First-principles data

CoTe (No. 194) / PBEsol / density: 9.118 g/cm^3 / average nearest-neighbor distance: 2.590 Å / cell length a: 3.876 Å / length of lattice vector c: 5.221 Å / mean Co-site bond distance (CN = 8): 2.596 Å [measured: density 8.77 g/cm³ (B8), a = 3.88, c = 5.37 Å (B8)]
ordered Ba0.5Sr0.5NbO3 (No. 123) / PBEsol / density: 6.335 g/cm^3 / average nearest-neighbor distance: 2.183 Å / cell length a: 4.050 Å / length of lattice vector c: 8.097 Å / mean Nb-site bond distance (CN = 6): 2.025 Å
rock-salt CsBr / r2SCAN / density: 3.607 g/cm^3 / average nearest-neighbor distance: 3.659 Å / cell length a: 7.318 Å / mean Br-site bond distance (CN = 6): 3.659 Å [measured: a = 7.23 Å (β, rock-salt); CsBr (Pm-3m): density 4.488 g/cm³ (single crystal)]
Sn3Sb4 (No. 176) / PBE / density: 5.000 g/cm^3 / average nearest-neighbor distance: 2.913 Å / cell length a: 11.79 Å / length of lattice vector c: 4.650 Å / mean Sb-site bond distance (CN = 3): 2.930 Å
SbBP2 (No. 156) / PBE / density: 4.001 g/cm^3 / average nearest-neighbor distance: 2.168 Å / cell length a: 3.437 Å / length of lattice vector c: 7.891 Å / mean Sb-site bond distance (CN = 4): 2.761 Å
Cd2InN (No. 63) / PBE / density: 7.061 g/cm^3 / average nearest-neighbor distance: 2.473 Å / cell length a: 3.544 Å / lattice constant b: 21.55 Å / length of lattice vector c: 4.355 Å / mean first-shell distance at the Cd site: 2.382 Å
ZrMo2IrSi4 (No. 6) / PBEsol / density: 8.317 g/cm^3 / average nearest-neighbor distance: 2.482 Å / cell length a: 4.913 Å / lattice constant b: 3.976 Å / length of lattice vector c: 6.016 Å / β (conventional cell): 93.12 °
hcp Ta (P63/mmc) / PBE / density: 16.05 g/cm^3 / average nearest-neighbor distance: 2.900 Å / cell length a: 2.900 Å / length of lattice vector c: 5.140 Å / minimum distance from Ta to any other atom: 2.900 Å [measured: Ta (Im-3m): density 16600 kg/m³ (at STP)]
CuZn3O4 (No. 8) / PBEsol / density: 5.726 g/cm^3 / average nearest-neighbor distance: 1.956 Å / cell length a: 11.86 Å / lattice constant b: 3.210 Å / length of lattice vector c: 5.591 Å / β (conventional cell): 118.1 °
Ge2Sb2S5 (Cm) / PBE / density: 4.055 g/cm^3 / average nearest-neighbor distance: 2.491 Å / cell length a: 12.68 Å / lattice constant b: 5.505 Å / length of lattice vector c: 8.952 Å / β (conventional cell): 134.0 °
wurtzite CdTe / PBEsol / density: 5.798 g/cm^3 / average nearest-neighbor distance: 2.815 Å / cell length a: 4.592 Å / length of lattice vector c: 7.530 Å / mean Te-site bond distance (CN = 4): 2.816 Å [measured: density 5.9 g/cm³ (wurtzite, 300 K), a = 4.57, c = 7.47 Å]
NbMo (No. 221) / r2SCAN / density: 9.397 g/cm^3 / average nearest-neighbor distance: 2.788 Å / cell length a: 3.220 Å / minimum distance from Mo to any other atom: 2.788 Å
NbSiC2 (No. 186) / PBE / density: 4.837 g/cm^3 / average nearest-neighbor distance: 1.967 Å / cell length a: 3.224 Å / length of lattice vector c: 11.06 Å / mean Nb-site bond distance (CN = 4): 2.090 Å
ordered In0.5Ga0.5P0.5Sb0.5 (No. 156) / PBE / density: 4.963 g/cm^3 / average nearest-neighbor distance: 2.553 Å / cell length a: 4.284 Å / length of lattice vector c: 14.20 Å / mean P-site bond distance (CN = 4): 2.538 Å
Ta3Co8Al (No. 160) / PBEsol / density: 12.01 g/cm^3 / average nearest-neighbor distance: 2.444 Å / cell length a: 4.670 Å / length of lattice vector c: 22.88 Å / mean Co-site bond distance (CN = 6): 2.335 Å
ordered SnS0.75Se1.25 (No. 8), Cm order with 54% unlike pairs / PBE+D3(BJ) / density: 5.464 g/cm^3 / average nearest-neighbor distance: 2.651 Å / cell length a: 24.64 Å / lattice constant b: 3.779 Å / length of lattice vector c: 6.531 Å / β (conventional cell): 105.2 °